Computed values

Q: What does Stillinger-Weber (force field) give for CdHgSeTe (R3m)?
A: The volume is 30.7 Å³ per atom.

Q: What does PBEsol give for InGaPSb (P3m1) (at 1.5 GPa)?
A: The volume is 26.2 Å³ per atom.

Q: What does r²SCAN give for monoclinic aluminum scandium nitride AlSc₂N₃ (C2/m) (C2/m ordering, 44% unlike pairs)?
A: The volume is 10.4 Å³ per atom.

Task: estimate the PBEsol result for rhombohedral La₄ZrSi₂O₁₂ (R-3) ((0001) in-plane biaxial strain of -1.6%).
Answer: volume 11.4 Å³ per atom

Q: What does PET-OMat-S (machine-learned potential) give for ScNbO4 (Cmmm)?
A: The volume is 12.3 Å³ per atom.

Q: What does PBEsol give for orthorhombic ordered GeS₀.₂₅Se₀.₇₅ (Pmmm)?
A: The volume is 20.9 Å³ per atom.

Task: estimate the PET-OMAD-S+D3(BJ) (machine-learned potential) result for trigonal scandium copper indium oxide ScCu₂InO₄ (P-3m1) ((0001) in-plane biaxial strain of -2%).
Answer: volume 12.5 Å³ per atom

Task: estimate the MACE-MPA-0 (machine-learned potential) result for rhombohedral magnesium zinc tin oxide Mg₃ZnSn₂O₈ (R-3m).
Answer: volume 11.7 Å³ per atom

Task: estimate the AM05 result for trigonal beryllium magnesium oxide BeMgO₂ (P3m1).
Answer: volume 9.7 Å³ per atom

Task: estimate the MACE-MPA-0 (machine-learned potential) result for cubic barium silver antimonide Ba₂AgSb (Fm-3m) ((110) in-plane biaxial strain of +0.5%).
Answer: volume 37.7 Å³ per atom

Task: estimate the SevenNet-0 (machine-learned potential) result for rhombohedral PtPd intermetallic (R-3m).
Answer: volume 15.6 Å³ per atom

Task: estimate the PET-OMat-S (machine-learned potential) result for manganese aluminium boride MAB phase (-1.6% [100] uniaxial strain).
Answer: volume 9.0 Å³ per atom
Measurements on unstrained Mn2AlB2 (Cmmm) find a volume of 9.35 Å³/atom (diffraction).

Q: What does r²SCAN give for β-chromium orthophosphate ((001) in-plane biaxial strain of +1.5%) (remark: not the ground state)?
A: The volume is 10.5 Å³ per atom.
Experiment gives unstrained CrPO4 (Imma) a volume of 11.74 Å³/atom (diffraction).

Q: What does LDA give for orthorhombic titanium vanadium silicide Ti₃VSi₈ (Amm2)?
A: The volume is 13.3 Å³ per atom.

Task: estimate the GFN1-xTB (tight binding) result for Ge3Si5 (Cm) (-1.5% biaxial strain in the (100) plane).
Answer: volume 23.3 Å³ per atom

Q: What does PBE give for trigonal tin(IV) oxide (P3₂21)?
A: The volume is 18.3 Å³ per atom.
In the lab, SnO2 (P42/mnm) shows a volume of 11.92 Å³/atom (diffraction).